Simulation summary

Task: estimate the r2SCAN result for Ti4In2CN [P-3m1, trigonal] (spin-orbit: if heavy).
Answer: phonon-limited resistivity at 300 K along the most conductive direction (r2SCAN, with any spin-orbit correction) 20.49 μΩ·cm, resistivity anisotropy ρ_max/ρ_min (r2SCAN, with any spin-orbit correction) 2.43, ρ_ph(77 K) from Ziman's formula (r2SCAN, with any SOC correction) 2.14 μΩ·cm, phonon-limited TCR at 300 K (r2SCAN, including any SOC correction) 0.424 % per K, electron Drude lifetime τ_D at T = 300 K from r2SCAN, with spin–orbit correction if any 20.0 fs and plasma energy ħω_p calculated with r2SCAN, including any SOC shift 3.10 eV

Task: estimate the r2SCAN result for a (010) slab of CsRbZrTe3 [P21/c, monoclinic].
Answer: specific surface energy 0.22 J/m^2

In experiments on RuTe2 (Pnnm), the volume is 22.66 Å³/atom (diffraction).
Q: What does r²SCAN+rVV10 give for marcasite-type RuTe2?
A: The average volume per atom is 22.9 Å3/atom.

Q: What does r2SCAN give for KTa(BO3)2 [R-3, rhombohedral]?
A: The ion-clamped dielectric constant (r²SCAN) is 3.17.

Q: What does r2SCAN give for Ca2Ni [Pnma, orthorhombic]?
A: The theoretical E_gap is 0.00 eV.

Task: estimate the r²SCAN+rVV10 result for Mg5Zn(NO3)(OH)7F4 [P21].
Answer: shear modulus μ 25 GPa and Young's modulus 65 GPa

Q: What does r2SCAN give for a (301) slab of Mo3B2 [P4/mbm, tetragonal]?
A: The work function is 4.50 eV.

Task: estimate the Boltzmann equation in PET-OMat, on a structure that the potential relaxed and DFT didn't, with Cu's mass set to 197 result for CuVO2 [R-3m, rhombohedral] (temperature: 300, mass of: Cu, mass: 197.0).
Answer: off-diagonal share of the phonon thermal conductivity at 300 K (BTE, machine-learned force field, mass of one atomic species changed) 0.91 %, MLP-BTE ratio of four-phonon to total scattering for heat-conducting modes at T = 300 K, with the mass of one atomic species altered 15.1 %, mean free path Λ_50 at which the normalized cumulative κ_lat reaches 0.5 (BTE with an ML potential, one element's mass modified, T = 300 K) 26.8 nm, κ_L along a at 300 K (MLIP + BTE, one element's mass changed) 14.75 W/m-K, b-axis lattice thermal conductivity κ_lat at 300 K with mass substitution on one element (machine-learned interatomic potential, phonon BTE) 14.75 W/m-K and c-axis κ_L at 300 K (MLIP, phonon BTE, one element's mass modified) 20.93 W/m-K

Q: What does r2SCAN give for a (0001) slab of CsBaSb [P63/mmc, hexagonal]?
A: The specific surface energy is 0.23 J/m^2.

Task: estimate the r2SCAN result for GdMnCoCu3 [Amm2, orthorhombic].
Answer: ρ 8.52 g/cm^3, energy relative to the most stable decomposition products 80 meV atom⁻¹, cohesive energy 4.05 eV per atom and N(E_F) 0.56 per eV per atom

Q: What does r²SCAN+rVV10 give for a (001) slab of Ag3GeS4 [I-42m, tetragonal]?
A: The work function is 5.87 eV.

Q: What does r2SCAN give for NaCl-type VH?
A: The average volume per atom is 7.6 Å3/atom.

Task: estimate the r2SCAN result for CaGaN [P4/nmm, tetragonal].
Answer: electrical resistivity at 300 K 14.1 μΩ·cm

Task: estimate the r2SCAN result for Sc3HfN4 [Pm-3m, cubic].
Answer: heat of formation -2.19 eV per atom

Task: estimate the HSE06, on the structure from r²SCAN, of the electrons alone, at long wavelengths result for GdAgTi2O6 [Pmc21, orthorhombic].
Answer: HSE06 birefringence 0.091 and HSE06 refractive index 2.322

Q: What does the Bethe-Salpeter equation for an X-ray absorption spectrum (on r²SCAN's bands) give for NbNOF6 [P-1, triclinic]?
A: The Bethe–Salpeter O 1s photoabsorption cross section at the lowest-energy peak is 9.99 Mb.

When GeS (alpha-SnS type, Pnma) is measured, the bulk modulus is 40.7 GPa.
Task: estimate the r²SCAN+D4 result for GeS [R-3m, rhombohedral].
Answer: compression modulus 33 GPa

Q: What does r2SCAN give for Cr3Ga [Fm-3m, cubic]?
A: The net spin moment is 0.74 Bohr magnetons per atom.

Task: estimate the r2SCAN result for Ir5Al3 [P4/mmm, tetragonal].
Answer: compression modulus 268 GPa

Q: What does r2SCAN give for CaDy3Ni6P6O2 [Pmma, orthorhombic]?
A: The average volume per atom is 14.6 Å3/atom.

Q: What does r2SCAN give for a (101) slab of NdNiGe3 [Cmmm, orthorhombic] (without spin polarization)?
A: The specific surface energy is 1.23 J/m^2.

Q: What does r2SCAN give for Ca2ReO4(AsO4) [C2]?
A: The heat of formation is -2.36 eV per atom.

Q: What does r2SCAN give for MgZnO2 [P-4m2] (temperature: 300)?
A: The κ_L along the highest-κ direction at 300 K (r2SCAN, BTE) is 47.12 W/m-K, the κ_L (avg., isotopically pure, 300 K, r2SCAN-BTE) is 46.43 W/m-K, the fractional four-phonon contribution to the inverse lifetime of heat-carrying phonons at 300 K from Boltzmann transport theory at the r2SCAN level is 5.8 %, the κ-weighted median phonon MFP (r2SCAN, BTE, 300 K) is 90.3 nm, the lattice contribution to the thermal conductivity along a at 300 K (Boltzmann transport, r2SCAN functional) is 47.12 W/m-K and the b-axis lattice thermal conductivity at 300 K from the Boltzmann transport equation with r2SCAN is 47.12 W/m-K.

Task: estimate the r2SCAN result for LaP3N6 [Pbca, orthorhombic].
Answer: theoretical E_gap 3.75 eV